Computed values

Within DFT-PBE, the point defect Ir_Pt in damiaoite (PtIn2) (1 of 8 replaced) (remark: doubtful: it includes the strain energy of another functional's geometry) is found to have a substitution energy of 1.05 eV.
The (111) surface of L12 Fe3Pt [Pm-3m] (8.6 Å film) was studied in MEAM (force field), where its surface energy equals 2.32 J/m2.
Zn6SeTe5 [#5] was studied in SevenNet-0+D3(BJ) (machine-learned potential), where its shear modulus (Hill average) equals 14.14 GPa, its Young's modulus (Hill average) equals 38.75 GPa, its Poisson's ratio (Hill average) equals 0.371, its longitudinal speed of sound in a polycrystal equals 3.494 km/s, its transverse speed of sound in a polycrystal equals 1.584 km/s and its elastic Debye temperature equals 176.7 K.
Within DFT-PBE, the neutral point defect V_Cd (site 1 of 6) in Cd6S3Se2Te [#156] (36 atoms/cell) (remark: doubtful: the moment doesn't fit the electron count, so bands are partly filled on this k-mesh) is found to have a net spin moment of the cell of 0.751 μB and a largest spin moment on one atom of 0.157 μB.
The (110) surface of RuIr [P4/mmm] (11.4 Å film) was studied in DFT-PBE (remark: doubtful: it includes the strain energy of another functional's geometry), where its surface energy equals 3.06 J/m2.
Within r²SCAN+SOC, Ta5Si3 [#69] is found to have a density of states within about 0.4 eV of the Fermi level of 0.321 states/eV per atom.
a (010)-oriented CrMnAs2 surface [#26] (12.2 Å thick film) was studied in DFT-PBEsol, where its surface energy equals 2.31 J/m2.
Within DFT-PBEsol, a (110)-oriented TaMo2SbN2 surface [#99] (6.5 Å thick film) is found to have a surface energy of 1.18 J/m2.
a (111)-oriented NbCd3 surface [#221] (4.9 Å thick film) was studied in DFT-r2SCAN, where its density of states within about 0.2 eV of the Fermi level equals 0.998 states/eV per atom.
Bi2Te3 [#166] was studied in HSEsol, where its calculated smallest direct gap equals 0.498 eV. In experiments on Bi2Te3 (R-3m), the smallest direct gap is 0.18 eV.
Within PET-MAD-S 1.6 (machine-learned potential), a (11-20)-oriented Hg2AsI surface [#160] (4.5 Å thick film) is found to have a surface energy of 0.08 J/m2.
A nanosheet of tetragonal BiOI (layer number N = 1) was studied in PBE+D3, where its electron affinity equals 4.69 eV.
a (11-20)-oriented layered α-LiAlO2 surface (8.4 Å thick film) was studied in PBE0@PBE, where its calculated band gap equals 5.94 eV.
InGaSb2 [#156] was studied in PET-MAD-S 1.6+D3(BJ) (machine-learned potential) (remark: without LO-TO splitting), where its highest zone-center phonon frequency equals 209 cm-1.
A neutral Si vacancy in SiO2 [Ima2] (48-atom cell) was studied in DFT-PBE, where its net spin moment of the cell equals 4 μB and its largest spin moment on one atom equals 0.878 μB.
The point defect P_Ge in SiGe [#187] (12.5% P doping) was studied in DFT-r2SCAN, where its lattice constant a equals 3.893 Å, its lattice constant c equals 6.382 Å, its mean distance from the doped site to its 4 nearest neighbours equals 2.377 Å and its change in volume per atom equals -1.464 %.
vacancy-ordered double perovskite Rb2SnCl6 was studied in HSE06@PBE, where its calculated widest gap near the Fermi level equals 3.847 eV and its calculated gap between filled and empty levels equals 3.847 eV. Experiment gives it an optical gap of 4.42 eV (powder, diffuse reflectance).
N substituting for O (next to 2 Ge and 1 Si) in GeSiO4 [Cmmm] (1 in 16) was studied in DFT-PBE, where its substitution energy equals 4.34 eV.
Within BLYP, the neutral point defect As_In (next to 4 As) in In2PAs [#160] (32 atoms/cell) is found to have a calculated gap between filled and empty levels of 0.000 eV.
Within HSE03, In2ScAlO6 [#187] is found to have a calculated widest gap near the Fermi level of 3.632 eV and a calculated gap between filled and empty levels of 3.632 eV.
Within DFT-PBEsol, the (010) surface of PdNiGeSi [Pmc21] (11.8 Å film) is found to have a work function of 4.34 eV.
Within DFT-PBEsol, Pb2ZrTiO6 [#123] is found to have a bulk modulus of 179 GPa. Experimentally, PbZr0.5Ti0.5O3 (alloy) has a bulk modulus of 76 GPa (ceramic, sample possibly porous).
Within DFT-PBE, the neutral point defect V_Ge in HfGeO4 [#65] (24 atoms/cell) is found to have a net spin moment of the cell of 4 μB and a largest spin moment on one atom of 0.843 μB.
Within DFT (LDA), BN [#42] is found to have a calculated band gap of 3.25 eV. Measurements on BN (phase not stated) find a band gap of 6.0 eV.
a (11-20)-oriented TaP surface [#187] (13.1 Å thick film) was studied in DFT-PBEsol, where its surface energy equals 2.87 J/m2.
Within DFT-PBEsol, the point defect B_Si (site 2 of 2) in GeSi2N4 [#9] (1 of 8 replaced) is found to have a calculated widest gap near the Fermi level of 3.346 eV and a calculated gap between filled and empty levels of 0.000 eV.
ScInAlGaO6 [#8] was studied in DFT-PBEsol (remark: doubtful), where its hole mass (harmonic mean over directions) equals 2.721 m_e.
Within DFT (LDA), the point defect Bi_W (site 1 of 2) in WN [#194] (25% Bi doping) is found to have a density of states within about 0.4 eV of the Fermi level of 0.354 states/eV per atom.
Within DFT (LDA), HFeSe2 [Pnnm] is found to have a largest spin moment on one atom of 0.745 μB.
a (100)-oriented RuVO4 surface [#65] (9.8 Å thick film) was studied in DFT-PBEsol, where its density of states within about 0.2 eV of the Fermi level equals 0.540 states/eV per atom.
MoSTe [P-3m1] was studied in DFT-PBE, where its calculated gap between filled and empty levels equals 0.000 eV.
Within DFT-PBEsol, a (11-20)-oriented ZrTiN2 surface [#166] (6.2 Å thick film) is found to have a surface energy of 2.89 J/m2.